Computed values

According to HSE06, monoclinic Ge₂Si₅ (space group C2/m, monoclinic) has a calculated electronic band gap of 1.02 eV.
According to r2SCAN+D3(BJ), a neutral Se-on-S antisite (site 3 of 3) in trigonal TiPt₄S₃Se₇ (space group P3m1, trigonal) (45-atom simulation cell) has a mean outward displacement of first-shell atoms from the defect site of 0.044 Å and a maximum host-atom displacement of 0.057 Å.
At the MACE-MPA-0 (machine-learned potential) level, hexagonal manganese disulphide (space group P6₃mc, hexagonal) (remark: doubtful: it includes the strain energy of another functional's geometry) shows a formation enthalpy of -0.55 eV/atom. Experiment gives MnS2 (Pa-3) a formation enthalpy of -210 kJ/mol (298 K, thermochemical tables).
According to rev-vdW-DF2, orthorhombic copper germanium sulphide (space group Imm2, orthorhombic) has a DOS within ~0.4 eV of EF of 0.132 states/eV per atom.
According to PET-OMat-S (machine-learned potential), a Si-for-C substitution in trigonal ZnC (space group P3̄m1, trigonal) (1 out of 18) (remark: doubtful: it includes the strain energy of another functional's geometry) has a substitution energy E_sub of 3.14 eV.
According to GGA-PBEsol, a Cu-for-Pt substitution in monoclinic Sr₂CaPt₆PdB₂ (space group C2/m, monoclinic) (1 out of 18) has a DOS within ~0.4 eV of EF of 0.257 states/eV per atom.
According to r2SCAN+D3(BJ)-ATM, triclinic In₄Ga₃Te₆Se (space group P1̄, triclinic) has a formation enthalpy of -0.33 eV/atom.
According to GGA-PBEsol, orthorhombic BaAuGa₂ (space group Cmcm, orthorhombic) has an incompressibility of 52 GPa.
At the r2SCAN+SOC level, the (11-20) surface of Nb3WC4 (space group R-3m) (4.7 Å film) (remark: doubtful: it includes the strain energy of another functional's geometry) shows a γ_surf of 3.09 J m-2.
According to GGA-PBEsol, a slab cut parallel to the (100) plane of Hf₂TaSi₂ (around 14 Å in thickness, indices relative to the ordered structure's axes, outermost Hf exchanged for Ti) has a total magnetic moment per atom of 0.04 μB/atom.
At the rMS-RPBEl level, orthorhombic Bi₂S₂Te (space group Fmmm, orthorhombic) shows a DOS within ~0.4 eV of EF of 0.478 states/eV per atom.
According to r²SCAN, the rhombohedral In₃Al₂Sb₅ (112̄0) surface (space group R3m, rhombohedral) (film thickness 6.8 Å) has a γ_surf of 0.52 J m-2.